Computed values

With HSE06, we obtain for Bi2Sn3Te6 (R-3m) a calculated band-gap energy of 0.57 eV. Calculations on Sr5Cu2O8 (I4/mmm) with r²SCAN+rVV10 yield a calculated band-gap energy of 0.82 eV. With r²SCAN+rVV10, we obtain for CsGdZnTe3 (Cmcm) a calculated band-gap energy of 1.64 eV. Measurements on it find a band gap of 2.13 eV (single crystal, single-crystal optical absorption). With HSE06, we obtain for BaSrMgWO6 (F-43m) a calculated band-gap energy of 4.33 eV.